Computed values

Task: estimate the HSE06 hybrid DFT result for cubic Mn2CoAl [F-43m, #216] (uniaxial strain ε = -0.5% along [001]).
Answer: volume 13.2 Å³ per atom

Task: estimate the PET-OMat-S (machine-learned potential) result for rhombohedral ZnMg3S3Se [R3m, #160].
Answer: volume 23.3 Å³ per atom

Q: What does r2SCAN meta-GGA give for tetragonal Zn5S4Te [I-4, #82]?
A: The volume is 21.1 Å³ per atom.

Task: estimate the BEEF-vdW result for orthorhombic Ca3MgO4 [Cmmm, #65] (uniaxial strain ε = -1.6% along [001]).
Answer: volume 13.1 Å³ per atom

Task: estimate the SG4 result for rhombohedral TiTa5C3 [R3, #146].
Answer: volume 13.5 Å³ per atom

Q: What does DFT-LDA give for PtAu2In [I-4m2]?
A: The volume is 16.8 Å³ per atom.

Q: What does PET-OMat-S (machine-learned potential) give for tetragonal Sc2NbZn [P4/mmm, #123] (-1.2% biaxial strain parallel to (100))?
A: The volume is 19.4 Å³ per atom.

Task: estimate the PET-OMat-S (machine-learned potential) result for tetragonal GaAl2N3 [I-4m2, #119] (external pressure of 3 GPa).
Answer: volume 10.8 Å³ per atom

Task: estimate the GGA-PBEsol result for monoclinic Ba2SnPbO6 [C2/m, #12] (uniaxial strain ε = -2% along [100]).
Answer: volume 14.7 Å³ per atom

Experiment gives unstrained SiS2 (I-42d) a volume of 21.34 Å³/atom (diffraction).
Q: What does PBE0-1/3 give for tetragonal silicon disulfide [I-42d, #122] (+0.8% biaxial strain parallel to (001))?
A: The volume is 22.3 Å³ per atom.

Task: estimate the r2SCAN meta-GGA result for rhombohedral LaBiFeAlO6 [R3, #146] (remark: not the ground state).
Answer: volume 11.6 Å³ per atom

Task: estimate the r2SCAN meta-GGA result for SrMg3S4 [Cmmm].
Answer: volume 20.0 Å³ per atom